- Hf4NbN5 (I4/m), compare: mixture: PBEsol band gap in PBEsol 0.00 eV
- B1 ZrN, compare: structure: PBEsol band gap in PBEsol 0.00 eV [experiment: band gap 0 eV (a metal, no gap)]
- δ-WC, compare: elements: PBEsol band gap in PBEsol 0.00 eV [experiment: band gap 0 eV (a metal, no gap)]
- B20 FeSi, compare: elements: PBEsol band gap in PBEsol 0.13 eV [experiment: band gap 0.06 eV (ε, B20)]